the RPA on formation and cohesion (on r2SCAN's orbitals) predicts that delafossite silver aluminium oxide in R-3m, No. 166 has a ΔEf^RPA of -2.22 eV atom⁻¹ and a cohesive energy E_coh from ACFDT-RPA of 4.93 eV atom⁻¹.

the RPA on formation and cohesion (on r2SCAN's orbitals) gives AlSc₂La₃O₉ in C2/c, No. 15 a ΔEf^RPA of -3.72 eV atom⁻¹.

the RPA on formation and cohesion (on r2SCAN's orbitals) gives Al4SiC4 in P63mc a ΔEf^RPA of -0.16 eV atom⁻¹ and a cohesive energy E_coh from ACFDT-RPA of 5.25 eV atom⁻¹.

the RPA on formation and cohesion (on r2SCAN's orbitals) gives Mo2B2O9 in P21/c a ΔEf^RPA of -2.11 eV atom⁻¹ and a cohesive energy E_coh from ACFDT-RPA of 5.64 eV atom⁻¹.

the RPA on formation and cohesion (on r2SCAN's orbitals) gives B2 FeTi (remark: from hcp Ti) a ΔEf^RPA of -0.36 eV atom⁻¹. As measured, it has a formation enthalpy of -45 kJ/mol (298 K, solution calorimetry in liquid Al).

the RPA on formation and cohesion (on r2SCAN's orbitals) predicts that GaAu₃O₄ in P-1, No. 2 has a ΔEf^RPA of -0.61 eV atom⁻¹ and a cohesive energy E_coh from ACFDT-RPA of 3.41 eV atom⁻¹.

the RPA on formation and cohesion (on r2SCAN's orbitals) gives YRhSb in Pnma a ΔEf^RPA of -1.11 eV atom⁻¹ and a cohesive energy E_coh from ACFDT-RPA of 5.33 eV atom⁻¹.

the RPA on formation and cohesion (on r2SCAN's orbitals) gives Sr2LaTaO6 in P21 a ΔEf^RPA of -3.35 eV atom⁻¹.

the RPA on formation and cohesion (on r2SCAN's orbitals) predicts that AlPtLa in P-6m2, No. 187 has a ΔEf^RPA of -0.95 eV atom⁻¹.

the RPA on formation and cohesion (on r2SCAN's orbitals) gives La₂O₃ (lanthanum sesquioxide) in Pbcn, No. 60 a ΔEf^RPA of -3.54 eV atom⁻¹. In the lab, La2O3 (A-type hexagonal, P-3m1) shows a formation enthalpy of -1793.7 kJ/mol.

the RPA on formation and cohesion (on r2SCAN's orbitals) gives PtY in Cmcm, No. 63 a ΔEf^RPA of -1.30 eV atom⁻¹ and a cohesive energy E_coh from ACFDT-RPA of 6.23 eV atom⁻¹. Experiment gives PtY (Pnma) a formation enthalpy of -208 kJ/mol, or -1.078 eV/atom (powder, direct synthesis calorimetry at 1473 K).

the RPA on formation and cohesion (on r2SCAN's orbitals) predicts that Zr3Nb2Sn2Si in Fmm2 (remark: from hcp Zr and white Sn) has a ΔEf^RPA of -0.63 eV atom⁻¹.

the RPA on formation and cohesion (on r2SCAN's orbitals) gives BeSr₂Si₂O₇ in P-42₁m, No. 113 a ΔEf^RPA of -3.27 eV atom⁻¹ and a cohesive energy E_coh from ACFDT-RPA of 5.97 eV atom⁻¹.

the RPA on formation and cohesion (on r2SCAN's orbitals) gives Sr2Sb in I4/mmm a ΔEf^RPA of -1.01 eV atom⁻¹ and a cohesive energy E_coh from ACFDT-RPA of 2.94 eV atom⁻¹.

the RPA on formation and cohesion (on r2SCAN's orbitals) predicts that Tl₂Sr in P6₃/mmc, No. 194 has a ΔEf^RPA of -0.35 eV atom⁻¹ and a cohesive energy E_coh from ACFDT-RPA of 2.34 eV atom⁻¹.

the RPA on formation and cohesion (on r2SCAN's orbitals) gives Rh₃AlO₆ in R3, No. 146 a ΔEf^RPA of -1.42 eV atom⁻¹ and a cohesive energy E_coh from ACFDT-RPA of 4.91 eV atom⁻¹.